Computed values

Task: estimate the GW (G0W0 from r2SCAN) result for BaSnF6 [Fm-3m] (+1.6% biaxial strain in the (111) plane, other dimensions held).
Answer: calculated smallest direct gap 10.34 eV

Task: estimate the HSE06 result for trigonal Ge6 S1 Se3 Te2 [P3m1, No. 156] ((0001) biaxial strain, ε = +2%).
Answer: calculated smallest direct gap 0.890 eV, energy relative to the unstrained cell 5.518 meV/atom and mean in-plane stress, positive in tension 1.925 GPa

Q: What does SG4 give for trigonal Sr₃PbSn₂O₉ (strontium lead tin oxide) [P3̄m1, No. 164] (under an applied pressure of 4 GPa)?
A: The calculated smallest direct gap is 0.921 eV.

Q: What does DD-PBE0 give for tetragonal Ba1 F1 Mg1 P1 [P4/nmm, No. 129]?
A: The calculated smallest direct gap is 2.742 eV.

Q: What does DSH give for monoclinic As1 H4 Rb1 [C2, No. 5]?
A: The calculated smallest direct gap is 4.681 eV.

Task: estimate the HSE06 result for Ag2AlGaS2Te2 [C2].
Answer: calculated smallest direct gap 1.867 eV

Q: What does DD-r2SCANH give for tetragonal mercurous iodide (HgI) [I4/mmm, No. 139] ((001) biaxial strain, ε = -2%)?
A: The calculated smallest direct gap is 2.769 eV.

Q: What does HSE06 give for rhombohedral Ba2 I1 K1 O6 [R3̄, No. 148] (+1.6% uniaxial deformation along [112̄0], cell otherwise fixed)?
A: The calculated smallest direct gap is 5.084 eV, the energy relative to the unstrained cell is 1.039 meV/atom and the uniaxial stress, positive in tension is 1.613 GPa.

Q: What does SCAN give for Rb2TeCl6 [Fm-3m] (on the lattice of Rb2TeBr6)?
A: The calculated smallest direct gap is 3.084 eV.

As measured, ZrO2 (tetragonal, P42/nmc) has a smallest direct gap of 5.87 eV (film, nanostructure, 5 nm layers in Al2O3 nanolaminate, Al2O3 absorption subtracted, optical transmission and reflection).
Task: estimate the DSH result for ZrO2 [P42/nmc] (+1.5% shear strain between [100] and [001]).
Answer: calculated smallest direct gap 6.658 eV

Q: What does HSE06+D3 give for rhombohedral carbonyl sulfide (COS) [R3m, No. 160] (under an applied pressure of 4.5 GPa)?
A: The calculated smallest direct gap is 5.667 eV and the hole mass (harmonic mean over directions) is 2.438 m_e.

Q: What does HSE06+D3 give for triclinic C₇H₅NO₅ [P1̄, No. 2]?
A: The calculated smallest direct gap is 3.653 eV.

Task: estimate the GLLB-SC result for monoclinic C₂₀H₁₈ [C2, No. 5] (under an applied pressure of 3 GPa).
Answer: calculated smallest direct gap 4.380 eV

Task: estimate the HSE06 result for CsKGe2H6 [Pm].
Answer: calculated smallest direct gap 3.229 eV, shear modulus (Hill average) 5.48 GPa, Young's modulus (Hill average) 13.83 GPa, Poisson's ratio (Hill average) 0.262, longitudinal speed of sound in a polycrystal 2.522 km/s and transverse speed of sound in a polycrystal 1.431 km/s

Task: estimate the HSE06+D3(BJ) result for C16H22O8 [P-1].
Answer: calculated smallest direct gap 3.969 eV

In the lab, SiO2 (P42/mnm) shows an optical gap of 8.75 eV (single crystal, 290 K, optical absorption threshold).
Task: estimate the HSE06@PBE result for alpha-quartz silica.
Answer: calculated smallest direct gap 7.969 eV